Within PBEsol, Ti2P2O9 (space group P21/c) (+1.6% uniaxial strain along [010]) is found to have an atomic volume of 15.7 A^3/atom. Measurements on unstrained Ti2P2O9 (P-1) find a volume of 14.88 Å³/atom (diffraction).
CaPdCuGa₂ (space group No. 119) (under 10 GPa) was studied in PET-OMAD-S (machine-learned potential), where its atomic volume equals 16.1 A^3/atom.
Within HSE06, SnPb₂TeO₄Br₂ (space group No. 38) ((100) plane strained biaxially by +2.4%) is found to have an atomic volume of 21.3 A^3/atom.
FeCoPd₆ (space group No. 123) (under 10 GPa) was studied in EAM (force field), where its atomic volume equals 13.4 A^3/atom.
Within LDA, Ge₂SiN₄ (space group No. 227) ((001) plane strained biaxially by -0.75%) is found to have an atomic volume of 9.0 A^3/atom.
Within PBEsol, BaPbAu₂As₂ (space group No. 164) is found to have an atomic volume of 24.8 A^3/atom.
La₂S₂Te (space group No. 71) was studied in r2SCAN, where its atomic volume equals 36.1 A^3/atom.
Within LAK, antiperovskite Lu₃AlC (space group No. 221) is found to have an atomic volume of 21.4 A^3/atom.
Within r2SCAN+rVV10, PbSe₃ (space group No. 11) is found to have an atomic volume of 29.6 A^3/atom.
Within SOGGA11, TaFe4Cd (space group F-43m) is found to have an atomic volume of 13.9 A^3/atom.
Ta3NbO10 (space group Cm) (at 8 GPa) was studied in PET-OMat-S (machine-learned potential), where its atomic volume equals 13.7 A^3/atom.
Within r2SCAN, HgZn₄SeTe₄ (space group No. 8) (under 4.5 GPa) is found to have an atomic volume of 26.4 A^3/atom.
CaAg₂GeO₄ (space group No. 23) was studied in SevenNet-0 (machine-learned potential), where its atomic volume equals 14.6 A^3/atom.
Within PBEsol, YAuSnS₃ (space group No. 63) is found to have an atomic volume of 23.4 A^3/atom.
Within LDA, BaAgCuSb2 (space group P4/nmm) is found to have an atomic volume of 23.8 A^3/atom.
Fe₄Ti₃Si (space group No. 229) (under 10 GPa) was studied in PET-OMat-S (machine-learned potential), where its atomic volume equals 11.7 A^3/atom.